Ca₃SbP (R3c) | r²SCAN | mass per unit volume: 2.88 g/cc | signed distance to the hull of all other phases (positive above): 36 meV per atom | energy of cohesion: 3.69 eV atom⁻¹
Ir₅Bi (P1̄) | r²SCAN | mass per unit volume: 17.72 g/cc | signed distance to the hull of all other phases (positive above): 50 meV per atom | energy of cohesion: 6.28 eV atom⁻¹ | N(E_F): 0.73 per eV per atom
BOF (Pnma) | HSE06 | calculated band gap E_g: 8.9 eV
Ba2(AsO4)F (C2/m) | r²SCAN | enthalpy of formation: -2.8 eV atom⁻¹
Sr4CoN3 (C2/m) | r²SCAN | mean atomic volume: 22 Å³/atom
OsSb₂O₇ (C2/c) | r2SCAN+rVV10 | mean atomic volume: 11 Å³/atom
BeMn₂F₆ (Pnma) | r2SCAN+U | net spin moment: 0.0 Bohr magnetons per atom
Sn7NbS12 (Pm) | r²SCAN | mean atomic volume: 24 Å³/atom
NbMo₆S₈ (R3̄) | r²SCAN | mass per unit volume: 5.92 g/cc | signed distance to the hull of all other phases (positive above): 85 meV per atom | energy of cohesion: 5.03 eV atom⁻¹ | N(E_F): 0.29 per eV per atom
ScRuN (Pmma) | r²SCAN | net spin moment: 0.0 Bohr magnetons per atom
NaLi₃Hf₂S₆ (C2/m), spin polarisation off | r²SCAN | enthalpy of formation: -1.6 eV atom⁻¹
P₂Se₅ (P1̄), spin polarisation off | r²SCAN | mean atomic volume: 32 Å³/atom; vs measured: P2Se5 (P21/c): volume = 26.97 Å³/atom (295 K, diffraction)
D022 TiAl3 (I4/mmm) | r²SCAN | shear modulus: 97.5 GPa | Young modulus: 228 GPa; vs measured: shear modulus = 93 GPa (tI8, polycrystal, average of single-crystal constants), Young's modulus = 215 GPa
beta-GaAlO₃ | r²SCAN | calculated smallest direct gap: 4.07 eV; vs measured: GaAlO3 (alloy, R-3c): band gap = 6.45 eV (film, XPS energy-loss onset)
full-Heusler Co₂TiSi, double counting: fixed, kelvin: 600 | r2SCAN+DMFT at 600 K with a fixed double counting, paramagnetic | charge gap of the paramagnetic DMFT solution: 0.0 eV
EuTa₂S₆ (C2/c) | r²SCAN | mass per unit volume: 5.82 g/cc | signed distance to the hull of all other phases (positive above): 95 meV per atom | energy of cohesion: 5.29 eV atom⁻¹ | N(E_F): 0.22 per eV per atom
BiCo₂GaO₅ (Cmcm) | r2SCAN+U+rVV10 | maximum atomic magnetic moment μ_max: 2.57 μ_B | magnetisation μ_0M: 0.00 T | E(lowest non-FM order) − E(FM): -14 meV per magnetic atom
HfMo₃O₆ (P1̄) | r²SCAN | maximum atomic magnetic moment μ_max: 0.10 μ_B | magnetisation μ_0M: 0.01 T | magnitude of the spin polarization at the Fermi level: 30 % | E(lowest non-FM order) − E(FM): 9 meV per magnetic atom
CeNb₂Sb₄ (Cmmm) | r2SCAN+rVV10 | net spin moment: 0.0 Bohr magnetons per atom
SrTiF₆ (R3̄m) | r²SCAN | net spin moment: 0.0 Bohr magnetons per atom
orthorhombic Ca₂Sn | HSE06 | calculated smallest direct gap: 0.39 eV; vs measured: band gap = 0.9 eV (PbCl2 type)
NiTeO3 (R-3), start: HSE06 | spin-polarised G0W0@HSE06 (with r2SCAN+U's spin-orbit coupling added) | fundamental gap from one-shot GW on top of HSE06 including spin–orbit effects: 4.97 eV | exchange splitting of the conduction band minimum from G0W0 on top of HSE06 including spin-orbit coupling: 0.00 eV | energy of the lowest unoccupied d state above the CBM (G0W0 on HSE06, with SOC): 0.49 eV
NiP₂Se₇ (C2/c) | r2SCAN+rVV10 | calculated band gap E_g: 0.8 eV
Ga₂Ge₇ (P3̄m1) | r²SCAN | signed distance to the hull of all other phases (positive above): 22 meV per atom | N(E_F): 0.10 per eV per atom